Simulation summary

With r2SCAN, we obtain for Cu1 Lu1 Pb1 S1 Se2 (space group Cmcm) a volume of 22.4 Å3/atom.

With rev-vdW-DF2, we obtain for magnesium gallium fluoride (MgGaF3) (space group Pm-3m) a volume of 13.0 Å3/atom.

With r2SCAN+rVV10, we obtain for potassium copper gallium phosphide (K2CuGaP2) (space group Pmma) a volume of 23.2 Å3/atom.

With r2SCAN, we obtain for Rb3AgO2 (space group Ibam) a volume of 23.9 Å3/atom. Experimentally, Rb3AgO2 (P212121) has a volume of 24.55 Å³/atom (diffraction).

Calculations on lanthanum telluride (La2Te) (space group P4/nmm) with r2SCAN+rVV10 yield a volume of 32.2 Å3/atom.

Calculations on KSi2N3 (space group Cc) with HSE06 yield a volume of 11.2 Å3/atom.

With r2SCAN+rVV10, we obtain for Li4CdP2 (space group P-4m2) a volume of 15.4 Å3/atom.

With r2SCAN, we obtain for lithium magnesium technetium nitride (LiMg2TcN4) (space group I-42m) a volume of 12.6 Å3/atom.

Calculations on tantalum tungsten hydride (Ta2WH2) (space group I4/mmm) with r2SCAN yield a volume of 11.5 Å3/atom.

Calculations on the Cu-In-Sn compound Cu2In3Sn (space group Fmm2) with r2SCAN yield a volume of 19.7 Å3/atom.

Calculations on the Ba-Cd-Tl-Bi compound BaCd2TlBi (space group Cmcm) (non-spin-polarized) with r2SCAN yield a volume of 31.6 Å3/atom.

Calculations on B1 C1 Li2 (space group R-3m) with r2SCAN+rVV10 yield a volume of 10.0 Å3/atom.

Calculations on Br1 H1 Si1 (space group C2/m) with r2SCAN+D4 yield a volume of 22.1 Å3/atom.

Calculations on the K-Na-Bi compound K4NaBi2 (space group R-3m) with r2SCAN+rVV10 yield a volume of 40.1 Å3/atom.

With PBE, we obtain for BaCaGe (space group P63/mmc) a volume of 34.0 Å3/atom.

Calculations on barium zinc beryllium oxide (BaZnBe2O4) (space group P-62c) with r2SCAN yield a volume of 12.1 Å3/atom.